Q: What does HSE06+D3 give for aragonite (CaCO$_3$)?
A: The static dielectric constant ε$_0$ is 9.0.
In experiments on it, the static permittivity is 8.67 (aragonite, at 1 MHz).

Q: What does B3LYP give for L12 Pt$_3$Co?
A: The isotropic shear modulus is 66.2 GPa, the effective isotropic Young modulus Y is 178 GPa, the isotropic Poisson's ratio is 0.340, the second-order elastic constant C$_{11}$ is 242 GPa, the second-order elastic constant C$_{12}$ is 156 GPa and the second-order elastic constant C$_{13}$ is 156 GPa.
When it is measured, the C11 is 297 GPa (L12 ordered (Cu3Au type), single crystal, 300 K, inelastic neutron scattering).

Task: estimate the r2SCAN meta-GGA result for YB$_6$ (Pm-3m, no. 221).
Answer: volume per atom 9.8 Å3/atom

Q: What does vdW-DF3-opt2 give for CoSc$_2$ (I4/mcm, no. 140)?
A: The volume per atom is 18.0 Å3/atom.
In the lab, it shows a volume of 19.04 Å³/atom (diffraction).